DFT results

HSE06@PBE run on MoSTe, two-dimensional crystal, +1% uniaxial strain along the shortest lattice vector finished: calculated direct band gap = 1.813 eV
PBE run on orthorhombic Ti3Rh3Co2 in Pbam finished: net magnetization = 0.00 Bohr magnetons per atom
rev-vdW-DF2 run on AsI3 in R-3 finished: hole effective mass (harmonic mean over directions) = 0.943 m_0
revPBE run on hexagonal Re3V3Pt2 in P-6m2 (remark: doubtful: it includes the strain energy of another functional's geometry) finished: formation energy from the elements = -0.20 eV/atom
PBE run on tetragonal HfZr2CrN4 in P4mm (remark: not the ground state) finished: D_calc = 8.511 g/cm3, average distance from each atom to its closest neighbor = 2.157 Å, cell parameter a = 3.201 Å, lattice constant c = 8.928 Å, mean bond length between the Cr site and its 6 nearest neighbours = 2.219 Å
PET-OMat-S (machine-learned potential) run on cubic Sr2TiFeO6 in Fm-3m finished: V/N = 12.2 Å³/atom
GLLB-SC run on Zn4S3Se in P3m1, +2% uniaxial strain along [0001] finished: calculated direct band gap = 2.898 eV
PBEsol run on cubic NiHf2 in Fm-3m finished: formation energy from the elements = 0.00 eV/atom
r2SCAN run on rhombohedral Li8TiO6 in R-3 finished: calculated direct band gap = 3.988 eV
HSE06@PBE run on hexagonal SiO2 (silicon(IV) oxide) in P6_222, (11-20) plane strained biaxially by -2% finished: calculated direct band gap = 7.813 eV [measured: unstrained SiO2 (P42/mnm): optical gap 8.75 eV (single crystal, 290 K, optical absorption threshold)]
PET-OMat-S (machine-learned potential) run on cubic Zr3VC4 in Pm-3m, (110) plane strained biaxially by +1% finished: V/N = 12.3 Å³/atom
rev-vdW-DF2 run on orthorhombic AlBN2 in Pmmn, under 6 GPa (remark: without LO-TO splitting) finished: highest Γ-point phonon frequency = 1224 1/cm
MACE-MPA-0 (machine-learned potential) run on InAlP2 in P-4m2, -3% uniaxial strain along [001] finished: lowest zone-center optical phonon frequency (negative if imaginary) = 109.8 1/cm
LDA run on hexagonal ordered Ta0.5Nb0.5N in P-6m2, (0001) plane strained biaxially by -1.2% finished: calculated band gap = 0.00 eV
PBE+D3(BJ) run on monoclinic SnSSe in C2/m, ε_[010] = -2%, uniaxial finished: V/N = 23.9 Å³/atom
PBEsol run on orthorhombic AgAlO2 (silver aluminium oxide) in Pna2_1, (010) plane strained biaxially by -2.4% (remark: without LO-TO splitting) finished: highest Γ-point phonon frequency = 874 1/cm [measured: unstrained AgAlO2 (3-layer polytype, R-3m): highest zone-centre phonon 711 cm⁻¹ (powder, Raman)]
PBEsol run on tetragonal Sr2NiCoO6 in P4/mmm finished: electronic density of states near the Fermi level (within about 0.2 eV) = 0.827 states/eV per atom, spin polarisation of the electronic states near the Fermi level = -76.83 %, max. atomic spin moment ms = 1.832 μ_B
PBE run on rhombohedral KO3Br in R3m, (0001) plane strained biaxially by -2% finished: V/N = 18.2 Å³/atom [measured: unstrained KO3Br (R3m): volume 16.95 Å³/atom (diffraction)]
HSE06 run on monoclinic ordered Hf0.5Ti0.5O2 in P2_1 finished: calculated band gap = 4.02 eV [measured: Hf0.5Ti0.5O2 (orthorhombic, Pbcn): optical gap 3.42 eV (nanostructure, nanocrystalline sputtered film, allowed indirect transition, optical transmission)]
PET-OMat-S (machine-learned potential) run on rhombohedral Li16TaNbP8O in R3, under biaxial strain of +1.5% in the (0001) plane, other dimensions fixed finished: strain energy Es = 2.108 meV/atom, mean in-plane stress σ∥ (positive = tensile) = 1.340 GPa
revTPSS run on ordered W0.5Mo0.5S2, two-dimensional crystal finished: VBM depth below vacuum = 5.83 eV
PET-OMat-S (machine-learned potential) run on monoclinic HfIr2NiSi4 in Pm finished: formation energy from the elements = -0.51 eV/atom
PBE+D3(BJ) run on hexagonal MoReS4 in P-6m2 finished: cell parameter a = 3.143 Å, lattice constant c = 11.93 Å, D_calc = 6.673 g/cm3, average distance from each atom to its closest neighbor = 2.398 Å
rigid-ion Morse (force field) run on Cr2O3 in R-3c, -2% biaxial strain in the (10-10) plane finished: strain energy Es = 9.855 meV/atom, mean in-plane stress σ∥ (positive = tensile) = -8.114 GPa